Computed values

| Formula | Space group | Theory | Equilibrium volume V_0 within the random phase approximation (RPA) [Å^3/atom] | observed |
|---|---|---|---|---|
| CsRbAu2 | Fm-3m, cubic | the RPA on the volume (on PBEsol's orbitals) | 35.54 | - |
| KLiTiS3 | C2/c, monoclinic | the RPA on the volume (on PBEsol's orbitals) | 21.83 | - |
| BaMg2Bi2 | P-3m1, trigonal | the RPA on the volume (on PBEsol's orbitals) | 33.29 | volume 33.63 Å³/atom (diffraction) |
| Tl2Mg(CO3)2 | R-3m, rhombohedral | the RPA on the volume (on PBE's orbitals) | 14.10 | - |
| Cd3AsAt3 | Pm, monoclinic | the RPA on the volume (on PBEsol's orbitals) | 37.86 | - |
| zinc blende AlAs | - | the RPA on the volume (on PBEsol's orbitals) | 23.24 | volume 22.67 Å³/atom (diffraction) |
| inverse perovskite LiBaF3 | - | the RPA on the volume (on PBEsol's orbitals) | 12.63 | - |
| ilmenite-type LiNbO3 | - | the RPA on the volume (on PBEsol's orbitals) | 11.08 | volume 11.26 Å³/atom (diffraction) |